Computed values

ZnCuBr3 [C222] / r²SCAN+rVV10 / formation energy per atom: -0.73 eV atom⁻¹
ScCu2CsBr6 [P1] / r²SCAN+rVV10 / formation energy per atom: -1.33 eV atom⁻¹
AlZr2YN [Cmcm] / r2SCAN meta-GGA / formation energy per atom: -0.98 eV atom⁻¹
cesium calcium phosphate [R3] / r²SCAN+rVV10 / calculated band gap E_g: 4.62 eV
CsYZn2Se4 [C2/m], (001) surface, another cut / r²SCAN+rVV10 (remark: may be polar) / surface energy: 0.58 J/m²
H in Rh with 2 ppm Pt at 135 °C and +1.5 GPa / DFT (PBE) (remark: positive pressure is hydrostatic tension) / E_m: 0.468 eV / trap binding energy E_b: 0.000453 eV
PdLaSi3 [I4mm] / r2SCAN meta-GGA / calculated band gap E_g: 0.00 eV [measured: band gap 0 eV (BaNiSn3 type, a metal, no gap)]
1T-titanium disulfide / vdW-DF-cx / formation energy per atom: -1.40 eV atom⁻¹ [measured: formation enthalpy -407 kJ/mol (powder, thermochemical tables of Kubaschewski et al.)]
cesium niobate [I4/mmm] / r²SCAN+rVV10 / calculated E_g^dir: 2.86 eV
HgZnSeS [P3m1], (11-20) surface / r²SCAN+rVV10 / ionization potential (IP): 5.82 eV
PdHfF8 [C2/m] / r²SCAN+rVV10 / D_calc: 5.80 g/cm³ / energy relative to competing phases: 153 meV/atom / atomization energy per atom: 4.42 eV atom⁻¹
InSnF3 [P4/nmm] / optB86b-vdW / formation energy per atom: -2.08 eV atom⁻¹
Si with 1.5×10¹³ cm⁻³ Ga at +0.42% strain / effective-mass theory with HSE06 parameters and dopant level, in ionisation statistics / temperature at which carriers freeze out: 53.3 K
MOF-74(Zn) with Zn occupying 3 out of 6 metal positions and F on the aromatic rings / PBE-D4 / PH3 binding energy: 82.8 kJ mol⁻¹ / D_calc: 1.41 g/cm³ / LCD: 11.3 Å / D_f: 10 Å
TiCu2F6 [P-31m] / r²SCAN+rVV10 / m_e*: 8.36 mₑ
Th3GeO8 [I-42m] / r2SCAN meta-GGA / net magnetic moment μ: 0.00 Bohr magnetons per atom